First-principles data

tetragonal YOF (P4/nmm) | r2SCAN meta-GGA | lattice constant a 3.834 angstrom | unit cell dimension c 5.450 angstrom | mass per unit volume 5.137 g/cm³ | average nearest-neighbor distance 2.318 angstrom | shortest interatomic distance involving Y 2.236 angstrom [measured: a = 3.91, c = 5.431 Å; YOF (rhombohedral, R-3m): density = 5.23 g/cm³ (powder, X-ray density, X-ray diffraction)]
Y2ScIn3N6 (C2), +2.4% uniaxial strain along [001] | HSEsol | calculated bandgap energy 2.16 eV
Ti2VMoN4 (Cm, No. 8) | PET-MAD-S 1.6 (machine-learned potential) (remark: without LO-TO splitting) | highest Γ-point phonon frequency 645 1/cm
C, 2D slab, +1% in-plane uniaxial strain perpendicular to the shortest lattice vector | GGA-PBEsol | z_max − z_min of the atomic positions 0.000 angstrom